Computed values

An atomically thin sheet of monoclinic Ga3 Se1 Te2 (C2/m) (2-layer) was studied in HSE06@PBE, where its calculated direct gap Eg,dir equals 1.902 eV. Experiment gives Ga3 Se1 Te2 (alloy, C2/m) a band gap of 1.78 eV (nanostructure, room-temperature photoluminescence). rhombohedral C1 N1 Ta1 Zr1 (R3m) was studied in PBE, where its a equals 3.207 angstrom, its c lattice constant equals 15.82 angstrom, its D_calc equals 10.54 g/cc, its mean nearest-neighbour distance equals 2.239 angstrom and its shortest interatomic distance d_min equals 2.201 angstrom. Within PBE, a (110) film of InN (about 11 Å thick, with B for the outermost In) is found to have a calculated bandgap energy of 0.15 eV. Within PET-MAD-S 1.6+D3(BJ) (machine-learned potential), the (100) surface of Sc4InN5 (C2/m) (13.8 Å film) is found to have a surface energy per unit area of 3.89 J/m2. Within PBEsol, cubic ordered K0.75Na0.25 (Fm-3m) is found to have a density of electronic states g(E) within roughly 0.4 eV on either side of the Fermi level of 0.665 states/eV per atom, a G_Hill of 1.50 GPa, a Young's modulus (Voigt–Reuss–Hill average) of 4.04 GPa, a ΔH_mix from the Im-3m end members K and Na of 14.97 meV per atom and a Hill-averaged Poisson ratio of 0.345. Within r2SCAN+rVV10, monoclinic Co1 Ni1 Si2(100) surface (P21) (film 8.8 angstroms in thickness) (remark: doubtful: it includes the strain energy of another functional's geometry) is found to have a surface energy per unit area of 2.41 J/m2. ZrCl4 (P2/c) was studied in PBE+D3(BJ), where its D_calc equals 2.841 g/cc, its lattice parameter b equals 7.373 angstrom, its c lattice constant equals 6.194 angstrom, its ∠(a, c) of the conventional cell equals 108.7 degrees and its Zr–neighbour distance averaged over the 6 closest atoms equals 2.497 angstrom. When ZrCl4 (P2/c) is measured, the density is 2.8 g/cm³ (298 K) and a = 6.361, b = 7.407, c = 6.256 Å (X-ray diffraction, on the paper's own axes). Hg3Zn3Se3TeS2 (P31m) was studied in r2SCAN+D3(BJ), where its hole effective mass (harmonic mean over directions) equals 0.150 m0, its G_Hill equals 20.01 GPa, its Young's modulus (Voigt–Reuss–Hill average) equals 53.89 GPa, its ω_max(Γ) of the simulation cell equals 279.7 cm-1, its HgZnSeTe–HgZnSeS mixing energy (P3m1 endmembers as reference) equals -7.426 meV per atom and its Hill-averaged Poisson ratio equals 0.347. Within PBEsol, Hf_Nb in Cr3Si-type triniobium aluminide (on 1 of 24 sublattice sites) is found to have a ΔE_sub of 0.09 eV. Within LDA, cubic Co1 Mn1(110) surface (Pm-3m) (film 9.9 angstroms in thickness) is found to have a density of electronic states g(E) within roughly 0.2 eV on either side of the Fermi level of 1.304 states/eV per atom, an electron spin polarization in an energy window around EF of 36.84 % and a largest atomic spin magnetic moment of 2.897 μ_B. Within r2SCAN+D3(BJ)-ATM, C_i (q = 0) in triclinic C1 N5 Ti6 (P-1) (periodic cell with 24 atoms) is found to have a density of electronic states g(E) within roughly 0.4 eV on either side of the Fermi level of 0.382 states/eV per atom. An atomically thin sheet of ordered W0.5Mo0.5S2 was studied in PBEsol, where its ionization energy equals 5.86 eV. Within HSE06, Sc_Y (q = 0) (site 3 of 4) in monoclinic In1 N12 Sc2 Y9 (C2/m) (periodic cell with 24 atoms) is found to have a calculated largest gap near EF of 1.468 eV and a calculated HOMO-LUMO gap of 1.468 eV. monoclinic ordered ZnSn0.5Si0.5N2 (Pc) was studied in revPBE, where its hole effective mass (harmonic mean over directions) equals 0.934 m0. Within PBE+SOC, Sr2Ca2InBi (Pmm2) (remark: doubtful: it includes the strain energy of another functional's geometry) is found to have a Ca4InBi–Sr4InBi mixing energy (P4mm endmembers as reference) of 0.598 meV per atom. Within PBE, hexagonal diamond elemental silicon(10-10) surface (H-terminated 10.0 Å slab) is found to have an excess energy per unit surface area vs. the bulk and free H2 molecules of 0.142 J/m2. Within LDA, orthorhombic diniobium pentoxide (Cmmm) is found to have a volume of 13.5 Å³/atom. When Nb2O5 (C2/c) is measured, the volume is 11.91 Å³/atom (diffraction). Within LDA, α-cristobalite silicon(IV) oxide(001) surface (P41212) (film 5.2 angstroms in thickness) is found to have a calculated bandgap energy of 3.32 eV. Measurements on bulk SiO2 (amorphous, fused silica) find a band gap of 9.0 eV (298 K). Within PBEsol+D3(BJ), orthorhombic Al1 As2 Ga2 Sb1(010) surface (Imm2) (film 6.2 angstroms in thickness) (remark: doubtful: it includes the strain energy of another functional's geometry) is found to have a surface energy per unit area of 0.94 J/m2. The (101) surface of CoNiSi4 (P4/mmm) (12.4 Å film) was studied in PBE, where its electron work function equals 4.89 eV. tetragonal Br1 Cl1 Zr1(100) surface (P4/nmm) (film 9.3 angstroms in thickness) was studied in PET-MAD-S 1.6 (machine-learned potential), where its surface energy per unit area equals -0.44 J/m2. Within LDA, hexagonal Pb1 Si1(11-20) surface (P63mc) (film 4.4 angstroms in thickness) is found to have an electron affinity of 4.52 eV. Within HSE06@PBE, monoclinic ordered Hf0.5Zr0.5O2(010) surface (P21/m) (film 5.4 angstroms in thickness) is found to have an electron affinity of 2.21 eV. Within vdW-DF-cx, monoclinic ordered Zr0.5Ti0.5H (Pm) is found to have a density of electronic states g(E) within roughly 0.4 eV on either side of the Fermi level of 0.617 states/eV per atom. Within PBEsol, Ti_Ge (q = 0) in orthorhombic Ge1 Ni1 Ti1 (Pnma) (periodic cell with 24 atoms) is found to have a calculated HOMO-LUMO gap of 0.000 eV. Within PET-OMat-S+D3(BJ) (machine-learned potential), rhombohedral ordered NaCl0.5Br0.5(11-20) surface (R-3m) (film 8.0 angstroms in thickness) is found to have a surface energy per unit area of 0.44 J/m2. rhombohedral Pb1 Se1 Sn1 Te1(11-20) surface (R3m) (film 8.8 angstroms in thickness) was studied in PBE, where its ionization energy equals 4.56 eV. Within PBE+D3(BJ), an atomically thin sheet of trigonal Ge1 S1 Se1 (P3m1) (3-layer) is found to have an energy of cleavage of 0.39 J/m2. Within PBEsol, the (001) surface of WCr2Si6 (C222) (12.8 Å film) (remark: doubtful) is found to have an electron work function of 4.36 eV. hexagonal germanium(0001) surface (P63/mmc) (film 12.4 angstroms in thickness) was studied in revPBE, where its calculated bandgap energy equals 0.00 eV. Within PBEsol, a thin (0001)-oriented layer of In4 Li5 (t_film ≈ 9 Å, surface ∥ parent {111}_cubic, outermost Li → Zn) is found to have a mean nearest-neighbour distance of 2.752 angstrom, a z_max − z_min of the atomic positions of 7.474 angstrom and a nearest-neighbor distance between a substituted site and the rest of the film of 2.669 angstrom. An atomically thin sheet of trigonal palladium thiophosphate (P-3m1) (2-layer) was studied in r2SCAN+D3(BJ), where its ionization energy equals 6.61 eV.